DFT results

- InCu3O2 in P2, (100) surface, 4.6 Å film: GGA-PBEsol (remark: doubtful: it includes the strain energy of another functional's geometry) E_surf 0.59 J m-2
- BiSbSeTe2 in C2/m, sheet, 1 layer: PBE+D3(BJ) energy of cleavage 0.44 J m-2
- Ga5PN3As in Cm: PBE+D3(BJ) (remark: doubtful: it includes the strain energy of another functional's geometry) formation enthalpy -0.27 eV atom⁻¹
- ordered Si0.5Ge0.5 in Ama2: PBE0@PBE theoretical minimum vertical band gap 1.652 eV
- ordered Sn0.5Si0.5O2 in I41/amd, (110)-oriented surface, thickness t = 4.6 Å: GGA-PBE average distance from each atom to its closest neighbor 1.749 Å, separation of the film's two opposite outermost atomic planes 4.338 Å, minimum nearest-neighbour distance 1.684 Å
- NbMo in Pm-3m, (110)-oriented surface, thickness t = 11.4 Å: GGA-PBEsol electronic density of states near the Fermi level (within about 0.2 eV) 0.854 states/eV per atom
- PbSnSTe in R3m, (11-20)-oriented surface, thickness t = 4.4 Å: HSE06@PBE theoretical Eg 1.76 eV
- ordered GaTe0.5Se0.25S0.25 in Cm, nanosheet, 3L: PBE+D3(BJ) (remark: doubtful) EA 4.22 eV
- HfSnTe4 in P2/m: LAK electronic density of states near the Fermi level (within about 0.4 eV) 0.332 states/eV per atom
- Ge3Si6C in Cm, (010)-oriented surface, thickness t = 7.5 Å: GGA-PBE ionization energy 4.71 eV
- cubic BaF2 in Fm-3m, Cs substituting for Ba, 25% Cs: PBEsol+D3 total magnetization of the cell 1 μ_B, largest atomic spin magnetic moment 0.113 μ_B
- ordered Ga0.5Al0.5As in Pmn21, (100)-oriented surface, thickness t = 8.0 Å: SCAN ionization energy 5.40 eV
- CdCl2-type NiCl2 in R-3m, nanosheet, 3L: rev-vdW-DF2 largest atomic spin magnetic moment 1.423 μ_B
- HfNbCN in P3m1, (11-20)-oriented surface, thickness t = 7.7 Å: GGA-PBEsol vacuum work function 3.91 eV
- rock-salt SnAs in Fm-3m, Si_As, 1 out of 16: GGA-PBE cell length a 5.797 Å, average distance from the dopant site to its 6 nearest neighbors 2.844 Å, relative change in mean atomic volume -0.612 %
- MgSnN2 in R3m: GGA-PBEsol theoretical Eg 0.00 eV; vs measured: MgSnN2 (alloy, Fm-3m): band gap 2.3 eV
- PtNiAlAs in Pmn21: PET-OMat-S (machine-learned potential) lowest Γ-point phonon frequency excluding acoustic modes (imaginary reported as negative) 62.66 cm⁻¹
- Ni3Sn in Pmmn, (100)-oriented surface, thickness t = 6.3 Å: PET-OMat-S (machine-learned potential) E_surf 1.39 J m-2
- Ag2Cu2Al in R3m, (11-20) surface, 4.2 Å film: EAM (force field) E_surf 1.33 J m-2
- AlAs, (110)-oriented surface, thickness t = 12.2 Å: SevenNet-0+D3(BJ) (machine-learned potential) E_surf 0.85 J m-2
- orthorhombic GeS in Pnma: PBE0@PBE theoretical Eg 2.36 eV; vs measured: band gap 1.65 eV
- Bi3SbTe3Se3, nanosheet: HSE EA 4.71 eV
- In2SnPb in I-42d: rev-vdW-DF2 (remark: doubtful: it includes the strain energy of another functional's geometry) energy of mixing ΔE_mix (reference states: InSn and InPb, both in space group I-4m2) -4.388 meV atom⁻¹
- ordered Ge0.25Si0.75O2 in C2, Ag_Si (site 2 of 2), 1 out of 6: LDA (remark: doubtful: it includes the strain energy of another functional's geometry) energy of substitution 11.28 eV